Calculated properties

At the r2SCAN level, trigonal InCu₂AlO₄ (P3̄m1, trigonal) shows a computed band gap of 1.0 eV.
According to WC, trigonal GaIn₂P₂Sb (P3m1, trigonal) has a computed band gap of 0.0 eV.
According to AM05, monoclinic Ga₆In₂P₆AsSb (Cm, monoclinic) has a computed band gap of 0.2 eV.
According to PBE, a 2D form of tetragonal FeTe (P4/nmm, tetragonal) (3-layer-thick film) has a computed band gap of 0.0 eV.
As measured, ZrTiO4 (alloy, Pbcn) has a band gap of 3.65 eV (diffuse reflectance at room temperature). At the GW (G0W0@PBE) level, ZrTiO4 (C2/m) shows a computed band gap of 4.4 eV.
According to HSE06@PBE, triclinic ZnCd₂MgTe₂S₂ (P1, triclinic) has a computed band gap of 2.1 eV.
At the PBE level, a (010)-oriented orthorhombic Ga₃P₂As surface (Imm2, orthorhombic) (17.8 Å thick film) shows a computed band gap of 1.0 eV.
At the PBE level, a (100)-oriented orthorhombic TaVO₄ surface (Cmmm, orthorhombic) (13.2 Å thick film) shows a computed band gap of 0.0 eV.
At the optB88-vdW level, rhombohedral TiZr₂Sc₄O₁₂ (R3̄, rhombohedral) shows a computed band gap of 3.0 eV.
At the PBE+D3(BJ) level, a 2D form of monoclinic ScYCl₂ (P2/m, monoclinic) (2-layer-thick film) shows a computed band gap of 0.0 eV.
In the lab, SnBaO3 (Pm-3m) shows a band gap of 2.99 eV (cubic perovskite, single crystal, 298 K, indirect, melt-grown, undoped, optical absorption). According to HSE06@PBE, cubic SnBaO₃ has a computed band gap of 2.6 eV.
At the PBEsol level, a (112̄0)-oriented trigonal MgCaTe₂ surface (P3m1, trigonal) (7.1 Å thick film) shows a computed band gap of 2.4 eV.